Simulation summary

SnSi5 [I-4m2]; r2SCAN; V/N 22.3 Å3/atom
CuPt4 [I4/m], +1.6% biaxial strain in the (001) plane; r2SCAN; density of states within about 0.2 eV of the Fermi energy 1.111 states/eV per atom; strain energy 3.311 meV atom⁻¹; ⟨σ∥⟩ (tension positive) 2.272 GPa
Ba₃SrGa₄Si₄ [P6̄m2, No. 187]; HSE06; transverse wave speed cT in a polycrystalline solid 3.011 km/s; elastic Debye temperature θD 333.1 K
LaAlSeS [Pm, No. 6]; r2SCAN; directionally averaged hole effective mass (harmonic mean) 0.361 m_e
Ru₃Pt [Pm3̄m, No. 221]; LDA (remark: doubtful); enthalpy of mixing ΔH_mix with respect to pure Fm3̄m platinum and Fm3̄m ruthenium -21.39 meV atom⁻¹
stannite Cu2CdSiTe4 [I-42m], +1% biaxial strain in the (001) plane; r2SCAN (remark: without LO-TO splitting); maximum zone-center phonon frequency (no LO-TO splitting) 346 cm-1
Pb4Be2S3Se3 [C2/m]; r2SCAN; theoretical minimum direct band gap 1.145 eV
TaNbN [P4/nmm, No. 129]; LDA; V/N 12.5 Å3/atom
YAuSi [P6̄2m, No. 189]; r2SCAN; theoretical band gap 0.00 eV
Ba₂NbSnO₆ [Fm3̄m, No. 225]; PBEsol; V/N 14.7 Å3/atom
Ba₂CdAl₂O₆ [C2/m, No. 12]; PBEsol+D3(BJ) (remark: doubtful); directionally averaged hole effective mass (harmonic mean) 1.435 m_e
Cu₂GaAlO₄ [P3̄m1, No. 164], under an applied pressure of 12 GPa; PBEsol (remark: without LO-TO splitting); maximum zone-center phonon frequency (no LO-TO splitting) 834 cm-1
SrRhGa [P4/nmm], -1.5% biaxial strain in the (001) plane; PBEsol; density of states within about 0.2 eV of the Fermi energy 0.354 states/eV per atom; strain energy 4.186 meV atom⁻¹; ⟨σ∥⟩ (tension positive) -1.791 GPa
PdGeTe [F4̄3m, No. 216]; r2SCAN; dimensionless electron–phonon coupling λel-ph 0.131; 300 K electron mean free path 20.40 nm
33R-SiC [R3m, No. 160], under biaxial strain of +3% in the (0001) plane; PBEsol (remark: without LO-TO splitting); maximum zone-center phonon frequency (no LO-TO splitting) 917 cm-1 [measured: unstrained SiC (3C (zinc blende), F-43m): highest zone-centre phonon 797.5 cm⁻¹ (292 K, FTIR reflectance)]
YCuZn4 [R3m]; HSE06; wavenumber of the lowest-lying optical phonon at the Brillouin zone centre (negative if imaginary) 73.10 cm-1
Ta₂V₃Nb [R3̄m, No. 166]; r2SCAN; ρ_calc 10.65 g/cm³; average nearest-neighbor distance 2.701 Å; lattice parameter a 5.126 Å; c 12.49 Å; mean Nb-site bond distance (CN = 6) 2.554 Å
ZrPd2Au [Fmmm]; AM05; density of states within about 0.4 eV of the Fermi energy 0.338 states/eV per atom
Ni₃SnN [Pm3̄m, No. 221], +3% equibiaxial strain in (111), other strain components zero; HSE06; density of states within about 0.2 eV of the Fermi energy 0.435 states/eV per atom; strain energy 23.86 meV atom⁻¹; ⟨σ∥⟩ (tension positive) 10.35 GPa
TaV₂Ru₃Co₃Pt₃ [P1̄, No. 2]; HSE06; density of states within about 0.4 eV of the Fermi energy 0.354 states/eV per atom; ΔE_mix vs. Pmmm VRuCoPt and Pmmm TaRuCoPt 13.29 meV atom⁻¹
YCo₂P₂ [I4/mmm, No. 139]; SevenNet-l3i5 (machine-learned potential); polycrystalline shear modulus in the Voigt-Reuss-Hill approximation 75.39 GPa; modulus of elasticity (Hill average) 194.1 GPa; elastic stiffness coefficient c11 282.1 GPa; elastic stiffness coefficient c12 93.83 GPa; elastic stiffness coefficient c13 104.9 GPa; elastic stiffness coefficient c33 206.0 GPa
Hf₂SnS₂Se₄ [P3m1, No. 156], under biaxial strain of +3% in the (0001) plane; r2SCAN+D3(BJ); wavenumber of the lowest-lying optical phonon at the Brillouin zone centre (negative if imaginary) 17.08 cm-1
TiNb [Fd3̄m, No. 227]; PBEsol; V/N 17.0 Å3/atom
Ge₂N₂O [Cmc2₁, No. 36]; LDA; theoretical band gap 2.86 eV